DFT results

compound & space group & case & theory & remark & result & experimental value \\
\hline
CdPdAu$_6$ & I4/mmm & - & PET-OMat-S (machine-learned potential) & - & elastic constant C44 20.62 GPa; Poisson's ratio (Hill average) 0.436; longitudinal speed of sound in a polycrystal 3.022 km/s; transverse speed of sound in a polycrystal 1.018 km/s; elastic Debye temperature 131.9 K & - \\
K3GeSe3 & C2/m & - & PBEsol0 & - & calculated band gap 3.43 eV & - \\
Ti$_3$Cu & Fm$\bar{3}$m & - & DFT (PBEsol) & - & volume 14.9 Å³/atom & Ti3Cu (P4/mmm): volume = 15.53 Å³/atom (diffraction) \\
RbNaS & P-6m2 & - & MACE-MPA-0 (machine-learned potential) & - & formation energy -0.98 eV/atom & - \\
TiRhPtAu & Pmmm & - & r2SCAN meta-GGA & - & calculated band gap 0.00 eV & - \\
EuLa$_2$O$_4$I & P4/mmm & - & DFT (PBEsol) & - & net magnetic moment 0.75 μB/atom & - \\
TiS$_2$ & Pca2$_1$ & - & DFT (PBEsol) & without LO-TO splitting & highest zone-center phonon frequency 407 cm-1 & - \\
Ga2AlTe3 & C2/m & -1.2% uniaxial strain along [010] & r²SCAN+D3(BJ) & - & lattice constant a 17.89 Å; lattice constant b 4.042 Å; lattice constant c 10.63 Å; density 4.950 g/cm³; mean distance to the nearest neighbour 2.552 Å; shortest distance from Al to its first shell of neighbours 2.464 Å & - \\